Calculated properties

compound & space group & case & theory & remark & result & measured \\
\hline
Hf$_2$NbO$_8$Zr & No. 25 & uniaxially strained by -1% along [100] & PBEsol & doubtful & DOS near E$_F$ (about ±0.4 eV) 0.257 states/eV per atom & - \\
ordered Hf$_{0.5}$Zr$_{0.5}$O$_2$ & No. 4 & ε$_{biax}$ = -2.4% in the (001) plane & CHGNet 0.3.0+D3(BJ) (machine-learned potential) & - & E$_{strain}$ 12.02 meV atom⁻¹; average in-plane stress (tensile positive) -6.823 GPa & - \\
As$_2$Ga$_3$P & No. 44 & +1.12% [010]/[100] shear strain & GLLB-SC & - & computed lowest direct bandgap 1.595 eV & - \\
B$_2$La$_3$N$_3$Ni$_2$ & No. 139 & ε$_{biax}$ = -1.2% in the (001) plane & LDA & - & DOS near E$_F$ (about ±0.2 eV) 0.404 states/eV per atom; E$_{strain}$ 3.638 meV atom⁻¹; average in-plane stress (tensile positive) -3.604 GPa & - \\
W4SeS7 & Cm & -3.6% biaxial strain in the (100) plane, other dimensions held & PBE & doubtful & m$_e$* 0.39 m_0 & - \\
Zn2STe & P-4m2 & -2% biaxial strain in the (001) plane & PBEsol & - & E$_{strain}$ 5.369 meV atom⁻¹; average in-plane stress (tensile positive) -1.695 GPa & - \\
ordered AlAs$_{0.5}$Sb$_{0.5}$ & No. 160 & ε$_{biax}$ = -1.5% in the (0001) plane & MACE-MPA-0 (machine-learned potential) & - & lowest optical phonon frequency at Γ (imaginary shown as negative) 61.44 cm-1 & - \\
Sr2RuSnO6 & P4/mmm & - & MACE-MPA-0 (machine-learned potential) & - & elastic stiffness constant C$_{44}$ 69.06 GPa; Poisson's ratio from the Hill-averaged bulk and shear moduli 0.294; polycrystalline P-wave velocity 6.378 km/s; S-wave velocity of the polycrystalline material 3.446 km/s; Debye temperature from elastic constants 483.4 K & - \\
ordered In$_{0.5}$Ga$_{0.5}$As & No. 156 & - & PBE & - & lowest optical phonon frequency at Γ (imaginary shown as negative) 46.08 cm-1 & - \\
Ba2LaAg3O6 & P4/mmm & +1.5% biaxial strain in the (110) plane & SevenNet-0 (machine-learned potential) & - & atomic volume 18.7 Å³/atom & - \\
AlCo$_3$ & No. 164 & - & rev-vdW-DF2 & - & magnetic moment 0.00 μB/atom & - \\
AlN$_4$P$_3$ & No. 25 & - & LDA & without LO-TO splitting & ω$_{max}$(Γ) 950 cm-1 & - \\
ordered Ge$_{1.5}$Sn$_{1.5}$N$_4$ & No. 6 & - & PET-MAD-S 1.6 (machine-learned potential) & - & bulk elastic modulus 111 GPa & - \\
Ta2WC3 & C2/m & -1% biaxial strain in the (001) plane & PBEsol & - & atomic volume 10.6 Å³/atom & - \\
O$_2$Ti & No. 154 & ε$_{biax}$ = -1.6% in the (0001) plane & PET-OMAD-S (machine-learned potential) & without LO-TO splitting & ω$_{max}$(Γ) 978 cm-1 & unstrained O2Ti (rutile, P42/mnm): highest zone-centre phonon 826 cm⁻¹ (Raman) \\
YN & F-43m & - & PBE & - & S-wave velocity of the polycrystalline material 2.660 km/s; Debye temperature from elastic constants 338.2 K & - \\
orthorhombic O$_3$SnSr & No. 62 & - & r²SCAN+D3(BJ) & doubtful: it includes the strain energy of another functional's geometry & total-energy difference E − E_Pm$\bar{3}$m -35.67 meV atom⁻¹ & - \\
Ge & No. 206 & - & PBEsol & - & bulk elastic modulus 65 GPa & Ge (diamond, Fd-3m): bulk modulus 74.9 GPa (0 K) \\
Al$_3$Co$_2$CuW$_2$ & No. 47 & ε$_{biax}$ = +1.5% in the (100) plane & EAM (force field) & doubtful: it relaxed to a cell whose proportions differ from the given one's by over 8% & E$_{strain}$ 1.792 meV atom⁻¹; average in-plane stress (tensile positive) 1.164 GPa & - \\
InN$_3$Sc$_2$ & No. 71 & ε$_{biax}$ = -2.4% in the (001) plane & PET-OMAD-S (machine-learned potential) & without LO-TO splitting & ω$_{max}$(Γ) 571 cm-1 & - \\
O$_2$PbZn & No. 99 & uniaxial [100] strain of -3%, laterally clamped & rev-vdW-DF2 & - & average distance from each atom to its closest neighbor 2.092 angstrom; minimum distance from O to its nearest neighbors 1.993 angstrom; distance from O to its farthest first-shell neighbor 2.029 angstrom & - \\
GeHfO$_4$ & No. 186 & - & LDA & - & computed lowest direct bandgap 4.494 eV & - \\
ordered Sn$_{0.5}$Ge$_{0.5}$Se & - & atomically thin sheet, uniaxial strain ε$_{yy}$ = +0.8%, y in-plane and ⊥ shortest lattice vector & PBEsol & - & cell parameter a 4.055 angstrom; cell length b 4.267 angstrom; average distance from each atom to its closest neighbor 2.600 angstrom; thickness t measured between outermost atomic centres 2.671 angstrom; minimum distance from Se to its nearest neighbors 2.518 angstrom; distance from Se to its farthest first-shell neighbor 3.061 angstrom & - \\
coesite (O$_2$Si) & - & - & r2SCAN & - & cell parameter a 7.150 angstrom; cell length b 12.40 angstrom; c 7.138 angstrom; density 2.899 g cm⁻³; average distance from each atom to its closest neighbor 1.611 angstrom; interaxial angle β in the conventional cell 119.5 ° & a = 7.143, c = 12.36 Å (coesite, 296 K, monoclinic setting with gamma = 120 deg, X-ray diffraction, on the paper's own axes), density 2270 kg/m³ (α tridymite) \\
In$_3$Na & No. 221 & with the lattice vectors of NaPb$_3$ & LDA & doubtful & Fermi velocity averaged over the Fermi surface 10.05 10⁵ m/s & - \\
As$_2$Ga$_5$P$_2$Sb & No. 8 & -4.5% (001) biaxial strain, out-of-plane dimension fixed & PBEsol+D3(BJ) & doubtful & directional harmonic mean hole mass ⟨1/m$_h$*⟩⁻¹ 0.166 m_0 & - \\
O$_3$Sb$_2$ & No. 164 & at a pressure of 3 GPa & HSE06@PBE & - & computed band gap 1.22 eV & O3Sb2 (senarmontite, Fd-3m) at ambient pressure: band gap 4.2 eV \\
Cd$_4$S$_3$SnTe$_2$ & No. 107 & at a pressure of 1.5 GPa & PBE & - & atomic volume 24.5 Å³/atom & - \\
ordered Hf$_{0.2}$Ti$_{0.8}$Se$_2$ & No. 164 & ε$_{biax}$ = +0.75% in the (0001) plane & PBE+D3(BJ) & - & DOS near E$_F$ (about ±0.4 eV) 0.295 states/eV per atom; E$_{strain}$ 0.866 meV atom⁻¹; average in-plane stress (tensile positive) 1.016 GPa & - \\
halite (ClNa) & - & uniaxially strained by +1.5% along [111] & PBEsol+D3 & - & computed lowest direct bandgap 4.943 eV & unstrained ClNa (Fm-3m): band gap 8.6 eV (298 K) \\
ordered In$_{0.75}$Ga$_{0.25}$P & No. 215 & - & PET-OMat-S (machine-learned potential) & - & atomic volume 25.0 Å³/atom & - \\
Cd2Al3InSe8 & C2 & - & HSE06@PBE & - & computed band gap 2.57 eV & - \\